{"formula": "LiAsO3", "sg": "R-3c, rhombohedral", "xc": "LDA", "remark": "without LO-TO splitting", "highest Γ-point phonon frequency [1/cm]": 838}
{"formula": "KTiSe2", "sg": "R3m", "xc": "WC", "near-Fermi-level density of states (DOS, window half-width ≈ 0.2 eV) [states/eV per atom]": 0.483, "mean Fermi velocity ⟨vF⟩ [10⁵ m/s]": 2.129, "spin polarisation of the electronic states near the Fermi level [%]": 39.10, "maximum site-projected spin moment [μB]": 0.689}
{"formula": "TiPdSi2", "sg": "P4/mmm", "xc": "LDA", "calculated band gap [eV]": 0.00}
{"formula": "WZ InP", "xc": "GFN1-xTB (tight binding)", "volume [A^3/atom]": 26.7, "experimental value": "InP (F-43m): volume = 25.41 Å³/atom (diffraction)"}
{"formula": "In2NTe", "sg": "R-3m, rhombohedral", "xc": "PBE", "unit cell dimension a [Å]": 3.792, "cell length c [Å]": 20.11, "D_calc [g/cm³]": 7.383, "mean nearest-neighbor separation [Å]": 2.644}
{"formula": "InGa2P3", "sg": "Imm2", "xc": "MACE-MPA-0 (machine-learned potential)", "formation energy per atom [eV per atom]": -0.35}
{"formula": "indium carbide InC", "sg": "Fm-3m, cubic", "xc": "r2SCAN", "D_calc [g/cm³]": 7.634, "mean nearest-neighbor separation [Å]": 2.398, "unit cell dimension a [Å]": 4.796, "average nearest-neighbor distance at the 6-coordinate C site [Å]": 2.398}
{"formula": "tantalum chromium nitride TaCr5N6", "sg": "P-6m2, hexagonal", "case": "-1.5% biaxial strain parallel to (0001)", "xc": "PBE", "(0001) out-of-plane strain [%]": 0.596}